Simulation summary

We ran HSE06+D3 on mercury thioindate thiospinel and found that its calculated band gap is 1.68 eV. As measured, HgIn2S4 (Fd-3m) has a band gap of 1.64 eV (300 K, optical transmission). We ran BEEF-vdW on thorium oxide sulfide (ThOS) (space group P4/nmm) and found that its formation energy is -3.08 eV/atom. When Ga4SnSe7 (space group Pc) is calculated with MS2, the formation energy is -0.58 eV/atom. We ran r²SCAN+D4 on hexagonal perovskite Ba5Nb4O15 and found that its formation energy is -3.26 eV/atom. When indium tribromide (InBr3) (space group C2/m) is calculated with PBE, the formation energy is -0.84 eV/atom. As measured, it has a formation enthalpy of -98.2 kcal/mol (298 K). When 2H-tungsten(IV) selenide is calculated with r²SCAN0, the calculated least direct gap is 2.67 eV. When it is measured, the smallest direct gap is 1.71 eV (2H, 77 K, A exciton transition energy, exciton binding not added). We ran r2SCAN on Ru2MnGe (space group Fm-3m) and found that its spin moment of Mn is 3.37 μB. In the lab, it shows an ordered moment of 3.8 μB (for Mn, neutron diffraction). We ran B3LYP on α-elemental tin (space group Fd-3m) and found that its TO phonon at Γ is 183 cm⁻¹ and its LO phonon at Γ is 183 cm⁻¹. As measured, Sn (Fd-3m) has a zone-centre TO phonon of 202 cm⁻¹ (diamond, zone-centre optical mode, TO and LO degenerate) and a zone-centre LO phonon of 197 cm⁻¹ (α, 300 K). When cubic diamond (carbon) is calculated with optB86b-vdW, the isotropic shear modulus is 519 GPa, the isotropic Young's modulus is 1115 GPa, the isotropic Poisson's ratio is 0.0747, the elastic constant C11 is 1052 GPa, the elastic constant C12 is 129 GPa and the elastic constant C13 is 129 GPa. Measurements on it find a shear modulus of 534 GPa (diamond, natural diamond), a Young's modulus of 1200 GPa (diamond, 298 K), a Poisson's ratio of 0.07 (diamond, 298 K), a C11 of 1079 GPa (diamond, single crystal, 298 K, adiabatic) and a C12 of 125 GPa (diamond, 300 K). We ran revPBE+D3 on β-manganese monosulfide (remark: D3 may have made this false; in its own antiferromagnetic order) and found that its magnetic moment is 0.00 μB/atom. We ran revTPSS on Co2Al5 (space group P63/mmc) and found that its longitudinal speed of sound is 7.69 km/s, its transverse speed of sound is 4.55 km/s and its Debye temperature is 631 K. In the lab, Co2Al5 (P63/mmc) shows a Debye temperature of 601 K (single crystal, calorimetric, relaxation calorimetry). When SbSeI (space group Pnma) is calculated with r²SCANh, the lattice constant a is 9.069 Å, the lattice constant b is 4.167 Å and the lattice constant c is 10.736 Å. When it is measured, a = 8.708, b = 4.131, c = 10.422 Å (on the paper's own axes). When chromium germanium carbide MAX phase (space group P63/mmc) is calculated with SCAN, the lattice constant a is 3.014 Å and the lattice constant c is 12.031 Å. Experimentally, it has a = 2.954, c = 12.107 Å (295 K, powder XRD). We ran r²SCAN+U with independent particles and HSE06's gap, where absorption reaches 1 per μm on cubic cobaltous oxide (space group Fm-3m) (r2SCAN+U relaxed structure) (remark: by direct transitions alone, 0.77 eV above the indirect gap) and found that its calculated optical gap is 4.25 eV. We ran r²SCAN+D3 on vacancy-ordered double perovskite cesium hexaiodostannate(IV) and found that its volume is 44.2 Å³/atom. In experiments on it, the volume is 43.67 Å³/atom (293 K, diffraction). We ran RPBE on Mo3Sb7 (space group Im-3m) and found that its lattice constant a is 9.721 Å. As measured, Mo3Sb7 (Im-3m) has a = 9.569 Å (cubic Ir3Ge7-type, 300 K, powder X-ray diffraction). When tetragonal Mo5Si3 (space group I4/mcm) is calculated with LAK, the formation energy is -0.37 eV/atom. Measurements on Mo5Si3 (I4/mcm) find a formation enthalpy of -285 kJ/mol (298 K). When CsCl-type thallous bromide is calculated with PBE, the volume is 33.3 Å³/atom. As measured, it has a volume of 31.52 Å³/atom (diffraction). When full-Heusler Fe2MnSi is calculated with r2SCAN, the formation energy is -0.18 eV/atom. We ran r2SCAN on zircon (ZrSiO4) and found that its cohesive energy is 7.02 eV per atom. When indium sesquitelluride (In2Te3) (space group Imm2) (crystal structure from r2SCAN with D4 dispersion) is calculated with r2SCAN, the electronic permittivity is 8.99. We ran r²SCAN0 on Cu2CdSiS4 (space group Pmn21) and found that its formation energy is -0.75 eV/atom. When dibismuth trimolybdenum dodecaoxide (Bi2Mo3O12) (space group P21/c) is calculated with B3LYP, the volume is 15.2 Å³/atom. When it is measured, the volume is 14.13 Å³/atom (296 K, diffraction). We ran RPBE on hafnium nickel stannide half-Heusler and found that its formation energy is -0.58 eV/atom. We ran BEEF-vdW on Ba3Gd2P4S16 (space group Pbcn) and found that its lattice constant a is 19.554 Å, its lattice constant b is 10.486 Å and its lattice constant c is 12.926 Å. Experimentally, it has a = 19.127, b = 10.28, c = 12.648 Å (293 K, diffraction, on the paper's own axes). We ran r²SCANh on Cs2KMnF6 (space group Fm-3m) and found that its bulk modulus is 39 GPa. When calcium metagermanate perovskite (space group Pnma) is calculated with B3LYP, the formation energy is -2.35 eV/atom. In experiments on CaGeO3 (P-1), the formation enthalpy is -1280 kJ/mol (298 K, thermochemical tables). When FeTe2O5Br (space group P21/c) is calculated with PBE0, the volume is 17.2 Å³/atom. In the lab, it shows a volume of 16.67 Å³/atom (291 K, diffraction). We ran PBE0 on TlAgSe2 (space group P-31m) and found that its formation energy is 0.04 eV/atom. We ran PET-OMat, Reuss's bound at 300 K, on a structure that the potential relaxed and DFT didn't on filled skutterudite PrRu4P12 and found that its bulk modulus is 151 GPa. When it is measured, the bulk modulus is 207 GPa (filled skutterudite). We ran r²SCAN+D4 on zinc-blende aluminium antimonide and found that its highest phonon at Γ with LO-TO splitting is 337 cm⁻¹ and its LO phonon at Γ is 337 cm⁻¹. Experimentally, AlSb (F-43m) has a zone-centre LO phonon of 336 cm⁻¹ (infrared reflection band edges). When cementite-type Pd3Si is calculated with r²SCANh, the formation energy is -0.68 eV/atom. In the lab, it shows a formation enthalpy of -252.3 kJ/mol.